Computed values

Task: estimate the PET-MAD-S 1.6+D3(BJ) (machine-learned potential) result for PtTiSi (F4̄3m).
Answer: cell volume per atom 16.6 Å3/atom

Task: estimate the r²SCAN result for Al₃Hf₂C₄ (P6₃/mmc).
Answer: cell volume per atom 11.7 Å3/atom

Task: estimate the CHGNet 0.3.0 (machine-learned potential) result for triiron tetraselenide (Fe₃Se₄) (C2/m) (biaxial ε∥ = +0.8%, (010) plane).
Answer: cell volume per atom 16.9 Å3/atom
Experimentally, unstrained Fe3Se4 (C2/m) has a volume of 17.70 Å³/atom (diffraction).

Q: What does rigid-ion Morse (force field) give for ferric titanate (Fe₂TiO₅) (Cmc2₁) (+3% axial strain in the [100] direction)?
A: The cell volume per atom is 11.1 Å3/atom.
Measurements on unstrained Fe2TiO5 (C2/c) find a volume of 10.43 Å³/atom (diffraction).

Q: What does EAM (force field) give for Fe₂Ta (P6₃/mmc)?
A: The cell volume per atom is 13.0 Å3/atom.

Task: estimate the GGA-PBEsol result for fcc tantalum metal.
Answer: cell volume per atom 18.3 Å3/atom
In experiments on Ta (P-421m), the volume is 18.44 Å³/atom (295 K, diffraction).

Q: What does GGA-PBEsol give for MnVB (Fmmm)?
A: The cell volume per atom is 9.3 Å3/atom.

Task: estimate the PET-MAD-S 1.6 (machine-learned potential) result for Ge₂Bi₂SeTe₄ (Cm) (biaxial ε∥ = +1%, (001) plane).
Answer: cell volume per atom 33.1 Å3/atom

Q: What does PW91 give for Al₂SrSi₂ (P3̄m1)?
A: The cell volume per atom is 22.8 Å3/atom.

Q: What does optB88-vdW give for Hf₂WSiO₈ (P3m1) (at a pressure of 4 GPa)?
A: The cell volume per atom is 24.4 Å3/atom.

Q: What does MACE-MPA-0 (machine-learned potential) give for Ti5Al2C3 (R-3m) (+2% biaxial strain in the (0001) plane)?
A: The cell volume per atom is 13.5 Å3/atom.

Task: estimate the PET-MAD-S 1.6 (machine-learned potential) result for TiZrHfGeO₈ (I4̄) (+0.75% axial strain in the [001] direction).
Answer: cell volume per atom 10.6 Å3/atom

Q: What does GGA-PBEsol give for AlPO4 (I-4) (+2% biaxial strain in the (001) plane)?
A: The cell volume per atom is 16.2 Å3/atom.
As measured, unstrained AlPO4 (I-4) has a volume of 12.94 Å³/atom (diffraction).

Task: estimate the MACE-MPA-0 (machine-learned potential) result for Ta₃CN₂ (Amm2).
Answer: cell volume per atom 11.5 Å3/atom

Task: estimate the GGA-PBE result for CaZnO2 (P-4m2).
Answer: cell volume per atom 14.9 Å3/atom

Task: estimate the GGA-PBEsol result for MoWCd₂O₈ (P2) (-1.2% axial strain in the [001] direction).
Answer: cell volume per atom 12.4 Å3/atom